In experiments on WO2 (P21/c), the density is 11 g/cm³ and a = 4.86, c = 2.77 Å (distorted rutile, rutile-type subcell of distorted form, on the paper's own axes). At the DFT-PBEsol level, WO2 in P21/c shows a mass per unit volume of 12.12 g cm⁻³, a mean distance to the closest neighbouring atom of 2.022 angstrom, a cell length a of 4.786 angstrom, a lattice parameter b of 4.504 angstrom, a c of 5.698 angstrom and an interaxial angle β in the conventional cell of 105.6 degrees.
In the lab, Mo (Im-3m) shows a shear modulus of 120 GPa (polycrystal, arc-cast), a Young's modulus of 331 GPa (298 K), a C11 of 463.7 GPa (bcc, 298 K) and a C12 of 172 GPa (cubic, single crystal, 298 K, adiabatic). At the DFT (LDA) level, Mo shows a density of states N(E) averaged over approximately EF ± 0.2 eV of 0.621 states/eV per atom, an average vF of 8.072 10⁵ m/s, a Hill shear modulus of 129.8 GPa, an aggregate Young's modulus Y (VRH) of 340.1 GPa, an elastic stiffness coefficient c11 of 513.2 GPa and an elastic stiffness coefficient c12 of 189.4 GPa.
At the PBE+U level, Y2Ni2Ga2O9 in Pbam shows a highest spin moment of any atom of 1.560 μB.
According to r2SCAN+rVV10, O3-NiO2 (initially R-3m) has a calculated electronic band gap of 1.3 eV.
As measured, unstrained SiO2 (P3221) has a volume of 12.56 Å³/atom (diffraction). According to PET-MAD-S 1.6 (machine-learned potential), SiO2 in Pna2_1 (under biaxial strain of -3% in the (001) plane) has an atomic volume of 14 Å³ per atom.
Measurements on unstrained GaInO3 (β-Ga2O3 type, C2/m) find a band gap of 3.3 eV (approximate). At the HSE06@PBE level, GaInO3 in R3c (under biaxial strain of +3% in the (0001) plane) shows a calculated electronic band gap of 2.5 eV.
According to DFT-PBEsol, SrFePbBi in I4/mmm (remark: not the ground state) has a density of states N(E) averaged over approximately EF ± 0.2 eV of 1.096 states/eV per atom, a spin polarisation near the Fermi level of -36.04 % and a highest spin moment of any atom of 2.556 μB.
At the DFT-PBE level, hcp Ag in P6_3/mmc (under biaxial strain of -1% in the (0001) plane) (remark: doubtful) shows a total energy per atom referenced to zero strain of 2.104 meV atom⁻¹.
According to DFT-PBE, NbWCr2N2 in P4/nmm (+0.75% biaxial strain in the (100) plane) has a calculated electronic band gap of 0.0 eV.
At the DFT-r2SCAN level, Sn2GeSiO8 in I-4 shows a me* of 0.24 mₑ.
According to DFT-PBEsol, MoRh in R-3m (under biaxial strain of -1% in the (0001) plane) has a density of states N(E) averaged over approximately EF ± 0.2 eV of 0.890 states/eV per atom, an average vF of 6.097 10⁵ m/s, a total energy per atom referenced to zero strain of 5.746 meV atom⁻¹ and a mean in-plane stress σ∥ (positive = tensile) of -6.334 GPa.
According to AM05, TiNbN2 in C2/m (uniaxial [010] strain of +1.5%) has a density of states N(E) averaged over approximately EF ± 0.2 eV of 0.399 states/eV per atom, a total energy per atom referenced to zero strain of 2.663 meV atom⁻¹ and a uniaxial tensile stress (negative in compression) of 5.743 GPa.